First-principles data

r2SCAN+rVV10 run on SiSF8 (R3) finished: density = 2.49 g/cm³, energy above competing phases = 66 meV/atom, cohesive energy = 4.01 eV/atom
phonons alone in r2SCAN, at 300 K run on Sc2AlSi2 (P4/mbm), spin-orbit: if heavy finished: phonon-limited resistivity at 300 K in r2SCAN, with any correction for spin-orbit coupling = 26.75 μΩ cm, mean free path of electrons at 300 K in r2SCAN, with any correction for spin-orbit coupling = 9.0 nm
isotropic Eliashberg theory in r2SCAN run on Ti3ON (R-3), spin-orbit: if heavy finished: superconducting temperature by isotropic Eliashberg theory = 7.6 K
r2SCAN+D4 run on IrAsS (R3m), temperature: 300 finished: lattice thermal conductivity in its best direction at 300 K by the Boltzmann equation in r2SCAN = 62.05 W/(m K), mean lattice thermal conductivity with one isotope of each element at 300 K by the Boltzmann equation in r2SCAN = 53.74 W/(m K), share of the heat-carrying phonons' scattering that is by four-phonon collisions at 300 K by the Boltzmann equation in r2SCAN = 2.9 %, free path beyond which half of the heat is carried at 300 K by the Boltzmann equation in r2SCAN = 211.7 nm, lattice thermal conductivity along a at 300 K by the Boltzmann equation in r2SCAN = 62.05 W/(m K), lattice thermal conductivity along b at 300 K by the Boltzmann equation in r2SCAN = 62.05 W/(m K)
DFT (r2SCAN) run on Ca2AgO3 (P-1) finished: volume = 13.6 Å³/atom
DFT (r2SCAN) run on Zr2CoCuSn2 (P-4m2) finished: energy of formation = -0.53 eV/atom
G₀W₀@r2SCAN run on Nb2O3F3 (I213) finished: narrowing of the bands at the Fermi level by G0W0 from r2SCAN = 6 %, occupied bandwidth by G0W0 from r2SCAN = 0.62 eV, quasiparticle weight Z at the Fermi level by G0W0 from r2SCAN = 0.55
DFT (r2SCAN) run on Ca2TlIn (Fm-3m), (110) surface finished: work function = 3.24 eV
DFT (r2SCAN) run on Co3ScO6 (C2/m) finished: bulk modulus = 177 GPa
Boltzmann equation in PET-MAD, on a structure that the potential relaxed and DFT didn't run on zirconium(II) chloride (P63/mmc), temperature: 300 finished: share of the lattice thermal conductivity that is tunnelling between modes at 300 K by the Boltzmann equation in a learned potential = 0.00 %, share of the heat-carrying phonons' scattering that is by four-phonon collisions at 300 K by the Boltzmann equation in a learned potential = 5.0 %, free path beyond which half of the heat is carried at 300 K by the Boltzmann equation in a learned potential = 71.9 nm, lattice thermal conductivity along a at 300 K by the Boltzmann equation in a learned potential = 34.30 W/(m K), lattice thermal conductivity along b at 300 K by the Boltzmann equation in a learned potential = 34.30 W/(m K), lattice thermal conductivity along c at 300 K by the Boltzmann equation in a learned potential = 0.93 W/(m K)
r2SCAN+rVV10 run on SbOCl (I41/a) finished: net moment = 0.00 μB/atom
DFT (r2SCAN) run on Re2RuB6 (Cmcm), (310) surface finished: work function = 4.86 eV
DFT (r2SCAN) run on ScRh4Zn3 (R-3m) finished: energy of formation = -0.64 eV/atom
DFT (r2SCAN) run on (011) Sn4GeSbI surface (F222) finished: surface energy = 0.24 J/m2
DFT (r2SCAN) run on Ti3BeB5 (R32), spin-orbit: if heavy finished: phonon-limited resistivity at 300 K along the best direction in r2SCAN, with any correction for spin-orbit coupling = 6.49 μΩ cm, ratio of the highest to the lowest resistivity by direction in r2SCAN, with any correction for spin-orbit coupling = 1.14, phonon-limited resistivity at 77 K by Ziman's formula in r2SCAN, with any correction for spin-orbit coupling = 0.20 μΩ cm, rise of the phonon-limited resistivity with temperature at 300 K = 0.536 % per K, Drude lifetime of the electrons at 300 K in r2SCAN, with any correction for spin-orbit coupling = 27.7 fs, plasma energy in r2SCAN, with any correction for spin-orbit coupling = 5.11 eV
hybrid DFT (HSE06) run on lanthanum stannate (Fd-3m), carriers: holes finished: least vertical distance from the holes' band to the next, near its edge, in HSE06 = 0.02 eV
DFT (r2SCAN) run on TaVSb4 (Cm) finished: net moment = 0.00 μB/atom
DFT (r2SCAN) run on Ga3Rh5O12 (C2/c) finished: net moment = 0.00 μB/atom
r2SCAN+rVV10 run on Ba2ZrTe2Se2 (I4/mmm) finished: density = 5.48 g/cm³, cohesive energy = 4.88 eV/atom
DFT (r2SCAN) run on Bi2Nb10O7 (I4/mmm) finished: net moment = 0.00 μB/atom
r2SCAN+rVV10 run on TeSe2 (R-3m) finished: shear modulus = 15 GPa, Young's modulus = 38 GPa
r2SCAN+rVV10 run on MgSiTe5 (I-4) finished: net moment = 0.00 μB/atom
hybrid DFT (HSE06) run on LaMg3Sb5Se6S6 (Cm) finished: calculated band gap = 2.11 eV
DFT (r2SCAN) run on Sc6Ti2N7 (Fm-3m) finished: phonon-limited resistivity at 300 K along the best direction in r2SCAN = 30.93 μΩ cm, ratio of the highest to the lowest resistivity by direction in r2SCAN = 1.00, phonon-limited resistivity at 77 K by Ziman's formula = 2.11 μΩ cm, rise of the phonon-limited resistivity with temperature at 300 K in r2SCAN = 0.454 % per K, Drude lifetime of the electrons at 300 K in r2SCAN = 11.1 fs, plasma energy in r2SCAN = 3.78 eV
strained cells' stresses (r2SCAN+rVV10) run on GeSbTe (P3m1), temperature: 900, bands: hse06, carriers: electrons, doping: 19 finished: longitudinal modulus, as AMSET was given it = 67 GPa
vdW-DF3-opt2 run on zinc blende mercury(II) selenide (F-43m) finished: density = 7.80 g/cm³, energy above competing phases = 19 meV/atom, states at Fermi level = 0.02 per eV per atom; vs lab value: density = 8.239 g/cm³ (tiemannite, calculated from X-ray cell)
HSE06+D3 run on Ba3MgCd5As6 (Pnma) finished: calculated least direct gap = 1.20 eV, calculated band gap with spin-orbit coupling = 1.11 eV, density = 6.26 g/cm³, energy above competing phases = 37 meV/atom
DFT (r2SCAN) run on BiIn2GaO5 (P-6m2) finished: bulk modulus = 157 GPa
DFT (r2SCAN) run on LuCu6In4GaO12 (P-31m) finished: shear modulus = 41 GPa, Young's modulus = 113 GPa
Boltzmann equation in r2SCAN run on Zn2MnS3 (Imm2), temperature: 300 finished: mean width of the phonons, as a share of their frequency, at 300 K by the Boltzmann equation in r2SCAN = 1.78 %, share of the lattice thermal conductivity that is tunnelling between modes at 300 K by the Boltzmann equation in r2SCAN = 0.62 %
hybrid DFT (HSE06) run on calcium silicon nitride (I-42d) finished: calculated least direct gap = 5.57 eV; vs lab value: CaSiN2 (Pbca): optical gap = 4.5 eV (at an unstated temperature, by diffuse reflectance)
DFT (r2SCAN) run on (110) Mg5Sc2O8 surface (I4/mmm) (remark: may be polar) finished: surface energy = 1.58 J/m2